Calculated properties

formula & space group & system & functional & remark & maximum zone-center phonon frequency (no LO-TO splitting) [cm⁻¹] & observed \\
\hline
La2Fe2Al2C & C2/m, no. 12 & +1.6% biaxial strain in (001), no Poisson relaxation & hybrid DFT (HSE06) & without LO-TO splitting & 802 & - \\
Al7P3As4 & R3m & - & DFT (PBEsol) & without LO-TO splitting & 451 & - \\
Pt4Zn & I4/m & - & hybrid DFT (HSE06) & without LO-TO splitting & 178 & - \\
Hf3S4Te2 & C2/m, no. 12 & (100)-plane biaxial strain: +1% & rVV10 & without LO-TO splitting & 309 & - \\
PbGe8Si3 & P3m1 & - & optB88-vdW & without LO-TO splitting & 369 & - \\
Nb2CrMn & Fm-3m, no. 225 & - & DFT (r2SCAN) & without LO-TO splitting & 269 & - \\
MgSc3Mn2 & P4/mmm, no. 123 & in the unit cell of MgSc3Ru2 & DFT (r2SCAN) & doubtful; without LO-TO splitting & 287 & - \\
AsCu3 & Pm-3m & at 3 GPa & DFT (PBEsol) & without LO-TO splitting & 218 & - \\
SrCu2Te2 & I4/mmm, no. 139 & +2.4% [100] uniaxial strain, lateral dimensions fixed & hybrid DFT (HSE06) & without LO-TO splitting & 135 & - \\
KLiZn3O4 & Cm, no. 8 & - & DFT (r2SCAN) & without LO-TO splitting & 649 & - \\
TiPt4Al & Cmmm, no. 65 & in the unit cell of TiCu4Al & MACE-MPA-0 (machine-learned potential) & without LO-TO splitting & 387 & - \\
SrMoO4 & Cmcm, no. 63 & - & DFT (r2SCAN) & without LO-TO splitting & 919 & SrMoO4 (I41/a): highest zone-centre phonon 888 cm⁻¹ (spontaneous Raman) \\
Cd3Se2Te & P3m1 & -1.5% biaxial strain in the (0001) plane & hybrid DFT (HSE06) & without LO-TO splitting & 199 & - \\
Cd4HgS4Te & Imm2 & -1% biaxial strain in the (001) plane & hybrid DFT (HSE06) & without LO-TO splitting & 281 & - \\
B1 InN & - & sheared by +2.25% between the [110] and [001] axes & DFT (r2SCAN) & without LO-TO splitting & 283 & InN (F-43m): highest zone-centre phonon 457 cm⁻¹ (film, Raman scattering) \\
Ca3Mg2Cu2As4 & P-3m1 & on the lattice of Sr3Mg2Cu2As4 & hybrid DFT (HSE06) & without LO-TO splitting & 273 & - \\
Rb4Na2PAs & P-6m2, no. 187 & in the unit cell of K4Na2PAs & PET-MAD-S 1.6 (machine-learned potential) & without LO-TO splitting & 190 & - \\
Nb5Ti & C2/m, no. 12 & - & PET-OMAD-S (machine-learned potential) & without LO-TO splitting & 185 & - \\
SrTiO3 & P2_1/m, no. 11 & +3% [001] uniaxial strain & DFT (r2SCAN) & without LO-TO splitting & 844 & unstrained SrTiO3 (cubic perovskite, Pm-3m): highest zone-centre phonon 544 cm⁻¹ (single crystal, 300 K, infrared ellipsometry) \\
orthorhombic GeSe & - & - & r2SCAN+rVV10 & without LO-TO splitting & 236 & GeSe (gamma, hexagonal layered, P63mc): highest zone-centre phonon 269 cm⁻¹ (Raman spectroscopy) \\
Lu2CuAu & Fm-3m & - & DFT (PBEsol) & without LO-TO splitting & 119 & - \\
LiNaSO4 & I-4, no. 82 & - & PBEsol+D3 & without LO-TO splitting & 1077 & - \\
BaGeF6 & R-3, no. 148 & - & PET-MAD-S 1.6 (machine-learned potential) & without LO-TO splitting & 617 & - \\
Ba2Ag2S2Se & C2/m, no. 12 & (001)-plane biaxial strain: +3% & DFT (PBEsol) & without LO-TO splitting & 219 & - \\